Ba3GeO5 in P-43m was studied in hybrid DFT (HSE06), where its isotropic Poisson ratio (VRH) equals 0.351, its longitudinal wave velocity of the polycrystalline aggregate equals 4.506 km s⁻¹, its v$_{t}$ (polycrystal) equals 2.161 km s⁻¹ and its Θ$_{D}$ (elastic) equals 270.7 K.
Within OFR2, La$_{3}$TiAl$_{2}$O$_{9}$ in No. 164 (under biaxial strain of +3% in the (11$\bar{2}$0) plane) is found to have a density of electronic states g(E) within roughly 0.4 eV on either side of the Fermi level of 0.173 states/eV per atom, a spin polarization ratio near the Fermi energy of 60.72 % and a maximum site-projected spin moment of 0.685 μB.
Within rev-vdW-DF2, Bi$_{2}$S$_{2}$Se in No. 166 is found to have an electron effective mass m* of 0.17 m₀.
Within DFT (PBEsol), WMoPd$_{4}$ in No. 123 is found to have a R(589 nm) of 57.47 %, a n(589 nm) of 2.578, a k (589 nm) of 3.383, a n(193 nm) of 0.988 and a k (193 nm) of 2.270.
CrGeF$_{4}$ in No. 15 was studied in PET-OMat-S (machine-learned potential) (remark: not the ground state; without LO-TO splitting), where its highest phonon wavenumber at q = 0 (without LO–TO splitting) equals 442 cm-1.
Within DFT (PBEsol), Cr$_{3}$Hf$_{2}$Ta$_{3}$C$_{8}$ in No. 10 (uniaxial [001] strain of +4.5%, laterally clamped) is found to have a maximum site-projected spin moment of 1.764 μB and a uniaxial stress (+ tensile, − compressive) of 21.22 GPa.
Within RPA@r2SCAN, PtSe in No. 166 is found to have an enthalpy of formation of -0.3 eV/atom.
Within optPBE-vdW, C$_{8}$H$_{4}$N$_{2}$S$_{2}$ in No. 14 is found to have a directional harmonic mean hole mass ⟨1/m$_{h}$*⟩⁻¹ of 3.146 m₀.
Within DFT (PBEsol), Cd$_{3}$HgS$_{4}$ in No. 160 is found to have a directional harmonic mean hole mass ⟨1/m$_{h}$*⟩⁻¹ of 0.173 m₀.
Within DFT (PBEsol), Co4PdCu in P-6 is found to have a bulk elastic modulus of 217 GPa.
Within PBEsol+SOC, uranium diantimonide (USb$_{2}$) in No. 129 (remark: not the ground state) is found to have a net magnetic moment μ of 0.4 μ_B/atom.
gallium antimonide (GaSb) in No. 205 was studied in DFT (PBEsol), where its density of electronic states g(E) within roughly 0.4 eV on either side of the Fermi level equals 0.204 states/eV per atom, its Hill shear modulus equals 29.17 GPa, its aggregate Young's modulus Y (VRH) equals 73.72 GPa, its elastic stiffness c11 equals 87.54 GPa, its elastic stiffness c12 equals 34.14 GPa and its elastic stiffness c44 equals 30.95 GPa. As measured, GaSb (F-43m) has a shear modulus of 34.2 GPa (isotropic average of measured elastic constants) and a Young's modulus of 85 GPa (polycrystal, 298 K).